Simulation summary

We ran DD-RSH-CAM on Br2Cl4Cs2S (space group I4/mmm, No. 139) and found that its computed band gap is 3.8 eV. When InLaSe4TlY (space group P2/m, No. 10) (in the unit cell of LaTlInBiSe4) is calculated with DFT-HSE06, the computed band gap is 1.6 eV. We ran DFT-PBEsol on CoMo5Ti2 (space group Pmmm, No. 47) and found that its computed band gap is 0.0 eV. We ran DFT-HSE06 on ε-Ag3Sn (space group Pmmn, No. 59) and found that its computed band gap is 0.0 eV. Experimentally, Ag3Sn (Pmmn) has a band gap of 0 eV (a metal, no gap). When C10H6F6N2O2 (space group P-1, No. 2) is calculated with DD-PBE0, the computed band gap is 5.7 eV. When Ag4Ge2S4SeTe (space group Cm, No. 8) ((001) plane strained biaxially by +2%) is calculated with GW (G₀W₀@r²SCAN), the computed band gap is 1.3 eV. We ran HSEsol on Al8Cu (space group I4/mmm, No. 139) ((001) plane strained biaxially by -1%) and found that its computed band gap is 0.0 eV. We ran PBEsol+U on NiO6Sr2Te (space group Immm, No. 71) (120° spin spiral) and found that its computed band gap is 2.0 eV. Measurements on NiO6Sr2Te (C2/m) find a band gap of 3.71 eV (powder, 298 K, diffuse reflectance). We ran HSE06+D3(BJ) on C10H16O5 (space group P1, No. 1) (pressure: 1 GPa) and found that its computed band gap is 7.2 eV. We ran DFT-PBEsol on Co7Mn (space group Fm-3m, No. 225) (pressure: 9 GPa) and found that its computed band gap is 0.0 eV. When CuGd2O4 (space group I4/mmm, No. 139) (-0.8% strain applied along the [100] axis) is calculated with DFT-HSE06, the computed band gap is 0.0 eV. Experimentally, unstrained CuGd2O4 (I4/mmm) has an optical gap of 1.36 eV. When Ga4S3Se (space group C2/m, No. 12) (ordering with C2/m symmetry, 50% of pairs unlike) is calculated with HSE06+D3, the computed band gap is 2.4 eV.